First-principles data

formula; symmetry; method; remark; result; observed
Rb₆AuI₂Br₃; C2/m, no. 12; r2SCAN+rVV10; -; "calculated minimum direct band gap 3.77 eV; calculated Eg (with SOC) 3.67 eV"; -
Ag2MnFe2(PO4)3; C2/c; HSE06; -; "largest magnitude of the magnetisation integrated over one Mn-centred atomic sphere 4.30 Bohr magnetons; largest magnitude of the magnetisation integrated over one Fe-centred atomic sphere 3.79 Bohr magnetons"; -
PdPt2Cu; R-3m; r²SCAN; -; "ε2^inter(0.5 eV) 123; ε2^inter(0.75 eV) 73; ε2^inter(1 eV) 39; ε2^inter(1.25 eV) 28; ε2^inter(1.5 eV) 23; ε2^inter(2 eV) 18"; -
LaZr₂Pt₂; I4/mmm, no. 139; r²SCAN; -; "C11 188 GPa; C12 84.8 GPa; C13 92.4 GPa; C33 146 GPa; C44 30.6 GPa; C66 51.4 GPa"; -
AuCd₃; P6₃cm, no. 185; r²SCAN; -; density of states at the Fermi level with spin-orbit coupling 0.20 per eV per atom; -
CaLaCrWO₆; Pc, no. 7; r2SCAN+U; -; "absolute value of eQV_zz/h at the lanthanum nucleus 49.0 MHz; highest-frequency La NQR line 9.95 MHz; principal EFG component Vzz at the Cr site -2.35 ×10²¹ V/m²; EFG asymmetry parameter η at the Cr site 0.74; absolute value of eQV_zz/h at the chromium nucleus 8.52 MHz; highest-frequency Cr NQR line 4.63 MHz"; -
Ca₂Cu₂Zn; Immm, no. 71; r²SCAN; -; density of electronic states at εF 0.57 per eV per atom; -
PbSnBrCl₃; Cmcm, no. 63; r2SCAN+rVV10; -; "first-neighbor distance r(Sn–Cl) 2.84 angstrom; first-neighbor distance r(Pb–Br) 2.86 angstrom"; -
ErFe₂Si₂; I4/mmm, no. 139; r²SCAN; -; "total magnetization excluding 4f moments 4.98 μB per formula unit; magnetization μ₀M without 4f moments 0.76 T; spin polarization P at EF (%, excl. 4f moments) 9"; -
Mg₁₆PdAl₁₂; Cm, no. 8; r²SCAN; -; "partial DOS of Pd 4d states at EF per eV and Pd atom 0.15; partial DOS of Al 3p states at EF per eV and Al atom 0.31"; -
RhAg₂Zn₅; I4/mmm, no. 139; r²SCAN; -; "shear modulus G 45.8 GPa; elastic modulus (E) 122 GPa; ν 0.34; mass density 9.24 g/cm3; bulk modulus 125 GPa; universal anisotropy index A^U 1.6"; -
BaCaMg; Imma, no. 74; r²SCAN; -; "site-projected magnetic moment of Ca 0.04 Bohr magnetons; site-projected magnetic moment of Mg -0.07 Bohr magnetons"; -
Zr3Zn2; C2/m; r²SCAN; -; "dNN(Zn–Zn) 2.64 angstrom; first-neighbor distance r(Zr–Zn) 2.80 angstrom"; -
CuIn2S4; Fd-3m; r²SCAN; -; V/N 20.8 Å3/atom; -
Sc₂TeS; R3m, no. 160; r²SCAN; -; "Sc 3d orbital occupancy per atom 2.0; DOS-weighted average of E − EF over occupied Sc 3d states -3.05 eV; Te 5s orbital occupancy per atom 1.7; DOS-weighted average of E − EF over occupied Te 5s states -12.49 eV; Te 5p orbital occupancy per atom 4.6; DOS-weighted average of E − EF over occupied Te 5p states -4.08 eV"; -
SrMn₂Ge₂; I4/mmm, no. 139; r²SCAN; metallic, and in good metals electrons carry most of the heat; "ratio of bulk modulus to shear modulus 1.25; vl 4.82 km/s; transverse acoustic velocity 3.00 km/s; Debye velocity 3.31 km/s; θ_Debye 361 K; minimum lattice thermal conductivity κ_min 0.81 W/mK"; Debye temperature 346 K (polycrystal, calorimetric, linear Cp/T vs T^2 fit below 4 K)